Simulation summary

Formula & Space group & System & measured & Method & Remark & Result \\
\hline
VMoCl6 & P-31m & +2% biaxial strain in the (10-10) plane & - & r2SCAN & - & maximum site-projected spin moment 1.924 μ_B \\
TaWTe$_8$ & No. 89 & ε_[001] = -1%, uniaxial & - & PBE & - & DOS within ~0.2 eV of E$_F$ 0.396 states/eV per atom; total energy per atom referenced to zero strain 1.026 meV/atom; σ (uniaxial, tension positive) -0.913 GPa \\
L12 Pd$_3$Au & No. 221 & +2% (110) biaxial strain, out-of-plane dimension fixed & - & PBE & doubtful & ⟨v$_F$⟩ 2.394 10⁵ m/s \\
Pb$_2$TiMnO$_6$ & No. 123 & - & - & PBE+U & - & magnetic moment 0.31 μB per atom \\
ordered Zr$_{0.5}$Hf$_{0.5}$O$_2$ & No. 115 & -1% (001) biaxial strain & - & PBE & - & minimum optical phonon frequency ω$_{min}$ at the Γ point (imaginary modes negative) 85.11 1/cm \\
V3Mn3Sn2 & Amm2 & +1.6% biaxial strain in the (001) plane & - & WC & - & DOS within ~0.2 eV of E$_F$ 0.844 states/eV per atom; electron spin polarization in an energy window around E$_F$ 21.75 %; maximum site-projected spin moment 1.433 μ_B \\
GaSbSeTe$_2$ & No. 160 & - & - & SevenNet-l3i5 (machine-learned potential) & doubtful: it includes the strain energy of another functional's geometry & ΔE$_f$ -0.20 eV per atom \\
CdO & No. 152 & in the HgO lattice & unstrained CdO (Fm-3m): optical gap = 2.5 eV (direct) & LDA & doubtful & calculated electronic band gap 0.00 eV \\
B2 CoAl & Pm-3m & - & bulk modulus = 162 GPa (CsCl type) & LDA & - & bulk modulus B 208 GPa \\
NaNCO & No. 160 & ε_[0001] = +0.8%, uniaxial & unstrained NaNCO (R3m): volume = 13.93 Å³/atom (diffraction) & LDA & - & average volume per atom 12.9 A^3/atom \\
α-Fe & - & - & volume = 11.78 Å³/atom (diffraction) & PBEsol & - & average volume per atom 10.8 A^3/atom \\
Li2CoMn3O8 & R-3m & +3% uniaxial strain along [11-20] & - & PBE & - & average strain perpendicular to the loading direction -0.807 % \\
BiSbSe2I2 & Pmn21 & -0.75% biaxial strain in the (010) plane & - & PBE+D3 & - & calculated electronic band gap 1.34 eV \\
ordered SnS$_{1.25}$Se$_{0.25}$Te$_{0.5}$ & No. 8 & +4.5% (010) biaxial strain & - & PBE & - & total energy per atom referenced to zero strain 13.15 meV/atom; avg. in-plane stress (+ = tension) 1.384 GPa \\
NiCu & No. 221 & - & - & PET-OMat-S (machine-learned potential) & - & ΔE$_f$ 0.08 eV per atom \\
Pt$_2$NBr & No. 115 & - & - & HSEsol & - & calculated electronic band gap 0.00 eV \\
Lu$_2$CoZrO$_6$ & No. 225 & - & - & HSE06 & - & maximum site-projected spin moment 0.746 μ_B \\
InAlO3 & R3c & - & - & PBE & - & bulk modulus B 167 GPa \\
vacancy-ordered double perovskite Rb$_2$TeBr$_6$ & No. 225 & - & - & MACE-MPA-0 (machine-learned potential) & - & polycrystalline P-wave velocity 2.012 km s⁻¹; S-wave velocity of the polycrystalline material 1.085 km s⁻¹; Debye temperature Θ$_D$ from the average sound velocity 106.9 K \\
rock-salt AgBr & No. 225 & +1% (111) biaxial strain & unstrained AgBr (Fm-3m): volume = 24.04 Å³/atom (diffraction) & GFN1-xTB (tight binding) & - & average volume per atom 25.2 A^3/atom \\
MgSiN$_2$ & No. 156 & +0.5% (0001) biaxial strain & MgSiN2 (Pna21): smallest direct gap = 6.35 eV (film, optical transmittance) & HSE06 & - & calculated minimum direct band gap 2.676 eV \\
4H-SnS2 & P63mc & - & band gap = 2.22 eV (4-layer polytype, optical absorption) & GW (G0W0@PBE) & - & calculated electronic band gap 2.15 eV \\
SrCr$_2$BiO$_6$ & No. 146 & - & - & r2SCAN & - & magnetic moment 0.50 μB per atom \\
BaSrCaMgSi2O8 & P3m1 & -1.5% uniaxial strain along [0001] & - & PBE & - & lattice parameter along the a axis 5.546 Å; lattice parameter c 6.874 Å; crystallographic density D$_x$ 4.294 g/cm³; mean nearest-neighbour distance 1.844 Å; shortest bond length from Si to its first coordination sphere 1.604 Å; maximum distance from Si to its first-shell neighbors 1.657 Å \\
MnFeNi$_6$ & No. 123 & ε_[001] = +2.4%, uniaxial & - & PBE & - & average strain perpendicular to the loading direction -0.808 % \\
HgGeO3 & R32 & -3% biaxial strain in the (0001) plane & - & PBEsol & doubtful & DOS within ~0.2 eV of E$_F$ 0.035 states/eV per atom \\
Cs2Au2Zr2PN3 & Fmm2 & - & - & HSE06@PBE & - & calculated electronic band gap 1.24 eV \\
ZrNbSi$_4$ & No. 38 & - & - & SevenNet-0 (machine-learned potential) & - & ΔE$_f$ -0.58 eV per atom \\
ordered W$_{0.5}$Mo$_{0.5}$S$_2$ & No. 160 & +0.75% (0001) biaxial strain & - & PBE+D3(BJ) & - & lattice strain Δd/d$_0$ of the (0001) planes -0.382 % \\
Ge2Sb2S5 & P-3m1 & - & - & rev-vdW-DF2 & - & calculated electronic band gap 0.38 eV \\
Co$_2$RuCu & No. 187 & - & - & MACE-MPA-0 (machine-learned potential) & - & second-order elastic constant C$_{44}$ 71.97 GPa; Hill-averaged Poisson ratio 0.295; polycrystalline P-wave velocity 5.575 km s⁻¹; S-wave velocity of the polycrystalline material 3.004 km s⁻¹; Debye temperature Θ$_D$ from the average sound velocity 435.3 K \\
ordered Ge$_{0.1}$Si$_{0.9}$ & No. 8 & - & - & GFN1-xTB (tight binding) & - & polycrystalline P-wave velocity 7.671 km s⁻¹; S-wave velocity of the polycrystalline material 4.315 km s⁻¹; Debye temperature Θ$_D$ from the average sound velocity 508.4 K \\